Compound  Symmetry  System  measured  Method  Remark  Result
Be3CdS2Te2  R3m  neutral Te vacancy (V_Te) (site 2 of 2), 32-atom supercell, elemental reference states  -  PBE  -  defect formation enthalpy ΔHf 4.21 eV
La3Sc  Imm2  (100) surface, 5.4 Å thick film  -  PBEsol  -  electron work function 2.87 eV
W3MoSi8  Pmmm  neutral Si vacancy (next to 2 Mo, 5 Si and 3 W), 24-atom cell  -  PBE  -  electronic DOS in a window of about ±0.4 eV centered on the Fermi energy 0.372 states/eV per atom
Al6MoTi  C2/m  -  -  PBE  -  minimum atomic pair distance r_min 2.693 angstrom
Al2CoRu  P4/mmm  (110) surface, 4.1 Å thick film  -  PBEsol  -  surface energy γ 2.59 J/m^2
HfNiPZr  P2_1/m  (010) surface, 3.6 Å thick film  -  PBEsol  -  electronic DOS in a window of about ±0.2 eV centered on the Fermi energy 1.170 states/eV per atom
PbF2  Fm-3m  (111) surface, 10.4 Å film  -  HSE06@PBE  -  valence band maximum below the vacuum level 7.90 eV
N3Sc2Y  C2/m  neutral Y vacancy (V_Y), 24-atom supercell, elemental reference states  -  PBE  -  defect formation enthalpy ΔHf 8.89 eV
CoGeNiSi  P2_1  -  -  PBEsol  -  electronic DOS in a window of about ±0.2 eV centered on the Fermi energy 0.469 states/eV per atom
CdS (cadmium monosulfide)  Imm2  Mn-on-Cd substitution (Mn_Cd), -1% biaxial strain in the (110) plane, 1/16 doping  undoped CdS (phase not stated): band gap 2.42 eV (direct, bulk)  RPBE  -  theoretical widest band gap in the vicinity of the Fermi level 0.994 eV; theoretical E_LUMO − E_HOMO 0.994 eV
zinc-blende indium monophosphide  F-43m  neutral P vacancy (V_P), supercell of 32 atoms  -  LDA  -  average outward displacement of the defect's nearest neighbors -0.264 angstrom; largest displacement of a host atom 0.264 angstrom
Ga6BiPO14  R3m  -  -  WC  -  hole effective mass (harmonic mean over directions) 4.136 m0
BrINa6O2  P4/mmm  -  -  MACE-MPA-0 (machine-learned potential)  -  V/N 21.1 A^3/atom
LaN2OTa  Fmmm  -  LaN2OTa (alloy, Imma): band gap 2.0 eV (optical measurement)  HSEsol  -  theoretical smallest valence-to-conduction band gap at the same k-point 1.625 eV
Ag  -  (0001) film, about 7 Å thick  -  r2SCAN+rVV10  doubtful  electronic DOS in a window of about ±0.2 eV centered on the Fermi energy 0.291 states/eV per atom
monoclinic zirconium(IV) oxide  P2_1/c  neutral O interstitial (O_i), supercell of 24 atoms  -  PBEsol  -  largest displacement of a host atom 0.685 angstrom
ZrSiO4  I41/amd  (110) surface, 9.4 Å film  -  PBE  -  conduction band minimum below the vacuum level 3.50 eV
InBr  Cmcm  Cd substituting for In, 1 in 12  -  PBEsol  doubtful  substitutional energy 0.70 eV
GaInO3  Cm  -  -  PBE  -  a-axis lattice constant 12.89 angstrom; cell parameter along the b axis 3.271 angstrom; c-axis length 6.133 angstrom
Au2I2P3Te  Pm  -  -  PBE  -  electronic DOS in a window of about ±0.4 eV centered on the Fermi energy 0.445 states/eV per atom
C2HfSi  P3m1  Ga-on-Si substitution (Ga_Si) (site 1 of 2), substitution level 1/18  -  optB86b-vdW  doubtful: it includes the strain energy of another functional's geometry  substitutional energy 1.74 eV
HfZr2S6  -  neutral Zr vacancy in a sheet, 27-atom cell  -  PBE  doubtful  conduction band minimum below the vacuum level 5.06 eV
CoNiSi4  R-3m  (11-20) surface, 7.5 Å thick film  -  PBEsol  -  mean NN distance 2.305 angstrom; slab thickness between the outermost nuclei 5.776 angstrom; minimum atomic pair distance r_min 2.280 angstrom
akimotoite (magnesium metasilicate)  -  (0001) surface, 9.1 Å thick film  -  revTPSS  -  valence band maximum below the vacuum level 4.88 eV